| crystal | space group | case | theory | result | experimental value |
|---|---|---|---|---|---|
| Ruddlesden–Popper TiLaNaO4 | - | - | DFT (r2SCAN) | bulk modulus B 123 GPa | - |
| tetragonal SnMgAg2Te4 | I-42m, No. 121 | start: r²SCAN | G0W0's levels and their symmetry (from r²SCAN, with HSE06's spin-orbit coupling) | G0W0 class margin 0.78 eV; signed inversion gap at the G0W0 level (negative when bands are inverted) 0.78 eV | - |
| orthorhombic ZrCuKSe3 | Cmcm, No. 63 | - | hybrid DFT (HSE06) | E_f -1.30 eV/atom | - |
| tetragonal VTiC | I-42d, No. 122 | - | DFT (r2SCAN) | bulk modulus B 219 GPa | - |
| monoclinic Fe6Ge5 | C2/m, No. 12 | - | DFT (r2SCAN) | density ρ 7.99 g/cm3; energy relative to the most stable decomposition products 102 meV atom⁻¹; atomization energy per atom 4.26 eV/atom; DOS at EF 0.39 per eV per atom | - |
| CuFeO(PO4) | Pnma | - | DFT (r2SCAN) | mean atomic volume 10.8 Å³/atom | volume 10.77 Å³/atom (diffraction) |
| cubic AuFe3 | Pm-3m, No. 221 | - | DFT (r2SCAN) | mean atomic volume 13.5 Å³/atom | - |
| orthorhombic Ga2GeO5 | Pnnm, No. 58 | - | G0W0 from r²SCAN | smallest direct quasiparticle gap from G0W0 on top of r2SCAN 5.38 eV; offset of the smallest direct gap above the band gap in G0W0 starting from r2SCAN 0.00 eV | - |
| orthorhombic V10SrO15 | Cmce, No. 64 | double counting: fixed, bands: r2scan, kelvin: 600 | r²SCAN+DMFT at 600 K with a fixed double counting, paramagnetic | band gap of the paramagnetic state from DMFT 0.0 eV; maximum persistent local magnetic moment along one axis in the paramagnetic state (DMFT) 1.95 μB; maximum root-mean-square z component of the instantaneous local moment in DMFT 2.22 μB | - |
| cubic Al2CuS4 | Fd-3m, No. 227 | - | DFT (r2SCAN) | modulus of elasticity in shear 34 GPa; Young's modulus of elasticity 91 GPa | - |
| Ba3SrO4 | Amm2 | (031) surface | DFT (r2SCAN) | specific surface energy 0.58 J m-2 | - |
| rhombohedral Li3TeSe3Cl | R3m, No. 160 | - | hybrid DFT (HSE06) | calculated electronic band gap 2.57 eV | - |
| cubic thorium monoarsenide (ThAs) | Fm-3m, No. 225 | - | r²SCAN+rVV10 | total magnetic moment per atom 0.00 μB/atom | - |
| tetragonal RhMg2BaH8 | P4_2/mmc, No. 131 | - | DFT (r2SCAN) | total magnetic moment per atom 0.00 μB/atom | - |
| monoclinic RuGaO4 | P2/c, No. 13 | - | DFT (r2SCAN) | bulk modulus B 223 GPa | - |
| cubic SnAuMgLi | F-43m, No. 216 | (100) facet | r²SCAN+rVV10 | specific surface energy 0.75 J m-2 | - |